beta-trisilicon tetranitride (space group P6₃/m, no. 176), (0001) surface, film 5.9 angstroms in thickness
functional: HSE06@PBE
calculated smallest direct gap: 3.735 eV
lab value: bulk Si3N4 (γ, spinel, Fd-3m): band gap = 5.05 eV

sphalerite-type cadmium(II) selenide, (110) surface, film 8.8 angstroms in thickness
functional: GGA-PBEsol
calculated smallest direct gap: 1.311 eV
lab value: bulk CdSe (zincblende, F-43m): band gap = 1.7 eV (300 K)

pyrite-type zinc diselenide, (110) surface, film 9.0 angstroms in thickness
functional: HSE
calculated smallest direct gap: 1.885 eV

AlGaN₂ (space group P3m1, no. 156), (11-20) surface, film 9.5 angstroms in thickness
functional: HSE06@PBE
calculated smallest direct gap: 3.477 eV

CO₂Si₂ (space group I-4m2, no. 119), nanosheet, 1 monolayer
functional: HSE06@PBE
calculated smallest direct gap: 4.063 eV

GeSi2 (space group P-3m1), (11-20) surface, 7.8 Å film, hydrogen-capped
functional: GGA-PBEsol
calculated smallest direct gap: 1.100 eV

CdHgS2 (space group Pmn21), (110) surface, 14.6 Å film
functional: PBE+D3(BJ)
calculated smallest direct gap: 0.890 eV

rock-salt muriate of potash (space group Fm-3m, no. 225), (001) surface, film 6.2 angstroms in thickness
functional: HSE
calculated smallest direct gap: 6.151 eV
lab value: bulk KCl (Fm-3m): band gap = 8.4 eV (direct)

wurtzite gallium monophosphide (space group P6₃mc, no. 186), (10-10) surface, film 13.3 angstroms in thickness
functional: PBE0@PBE
calculated smallest direct gap: 2.892 eV
lab value: GaP (P63mc): band gap = 2.19 eV (nanostructure, film, 10 K, photoluminescence excitation)

GaS (space group R-3m)
functional: HSE06@PBE
calculated smallest direct gap: 2.325 eV
lab value: GaS (3-layer polytype, R-3m): band gap = 2.55 eV (film, room-temperature photoluminescence)

magnesium silicon nitride (MgSiN₂), thin (110)-oriented layer, ~10 Å thick, indexed on the ordered crystal's axes, outermost Mg replaced by Ge
functional: HSE06@PBE
calculated smallest direct gap: 3.606 eV

NaSbTe2 (space group R-3m), (11-20) surface, 6.5 Å film
functional: PBE0@PBE
calculated smallest direct gap: 1.096 eV
lab value: bulk NaSbTe2 (alloy, Fm-3m): band gap = 0.47 eV

antifluorite dilithium selenide (space group Fm-3m, no. 225)
functional: RPBE
calculated smallest direct gap: 3.248 eV

magnesium monoxide (MgO) (space group F-43m, no. 216), (110) surface, film 8.2 angstroms in thickness
functional: HSE06@PBE
calculated smallest direct gap: 4.546 eV
lab value: bulk MgO (rock-salt, Fm-3m): band gap = 7.8 eV (approximate)

lanthanum oxyselenide (La₂O₂Se) (space group P-3m1, no. 164), (11-20) surface, film 4.0 angstroms in thickness
functional: GGA-PBEsol
calculated smallest direct gap: 2.690 eV

β-indium(II) selenide (space group P6₃/mmc, no. 194)
functional: PBE+D4
calculated smallest direct gap: 0.340 eV
lab value: band gap = 1.34 eV (single crystal, 17 K, optical absorption edge)

β-trigermanium tetranitride (space group P6₃/m, no. 176)
functional: HSE06@PBE
calculated smallest direct gap: 3.602 eV

In6P3SbAs2 (space group P31m), (10-10) surface, 19.2 Å film
functional: HSE06+D3(BJ)-ATM
calculated smallest direct gap: 1.203 eV

AlN₂P (space group C2/m, no. 12), nanosheet, thickness of 2 layers
functional: PBE0@PBE
calculated smallest direct gap: 3.682 eV

CsNiCl3-type cesium cadmium tribromide
functional: PBE0@PBE
calculated smallest direct gap: 4.788 eV
lab value: optical gap = 4.1 eV (experimental value quoted from earlier work)

Ge₂SSe (space group Pmc2₁, no. 26), nanosheet, 1 monolayer
functional: HSE06@PBE
calculated smallest direct gap: 1.946 eV
lab value: bulk Ge2SSe (alloy, Pnma): smallest direct gap = 1.38 eV (polarised absorption and photoreflectance)

thortveitite-type magnesium diarsenate (space group C2/m, no. 12), (110) surface, film 15.5 angstroms in thickness
functional: HSE03
calculated smallest direct gap: 4.838 eV

zirconium orthogermanate (ZrGeO₄) (space group I-4m2, no. 119), (100) surface, film 5.8 angstroms in thickness
functional: GGA-PBEsol
calculated smallest direct gap: 2.547 eV

GeO₄Sn (space group Cmmm, no. 65)
functional: HSE06@PBE
calculated smallest direct gap: 2.802 eV

GST-124 (GeSb₂Te₄) (space group R3m, no. 160), nanosheet, thickness of 2 layers
functional: HSE
remark: doubtful: the gap is so narrow that the bands may be crossed or inverted
calculated smallest direct gap: 0.158 eV

SnO2 (space group P3221), (0001) surface, 8.3 Å film
functional: GGA-PBEsol
calculated smallest direct gap: 1.848 eV
lab value: SnO2 (P42/mnm): band gap = 3.5 eV (n-type electrode)

dicalcium nitride hydride (Ca₂NH) (space group P-3m1, no. 164)
functional: HSE06@PBE
calculated smallest direct gap: 3.002 eV

aluminum orthoniobate (AlNbO₄) (space group Pnc2, no. 30), (010) surface, film 6.9 angstroms in thickness
functional: HSEsol
calculated smallest direct gap: 4.262 eV

GaInP₂ (space group Pmn2₁, no. 31), (100) surface, film 4.0 angstroms in thickness
functional: HSEsol
calculated smallest direct gap: 2.677 eV
lab value: bulk Ga0.5In0.5P (alloy, F-43m): band gap = 1.9 eV (298 K, direct, random alloy (disordered Ga/In))

N₄Si₂Sn (space group P2₁/m, no. 11), (010) surface, film 6.1 angstroms in thickness
functional: GGA-PBEsol
calculated smallest direct gap: 0.761 eV

SSeW (space group R3m, no. 160)
functional: LDA (VWN)
calculated smallest direct gap: 1.809 eV
lab value: SSeW (alloy, P63/mmc): optical gap = 1.77 eV (1 layer, micro-photoluminescence peak)

AlAsInP (space group R3m, no. 160), (11-20) surface, film 4.0 angstroms in thickness
functional: PBE+rVV10L
calculated smallest direct gap: 2.027 eV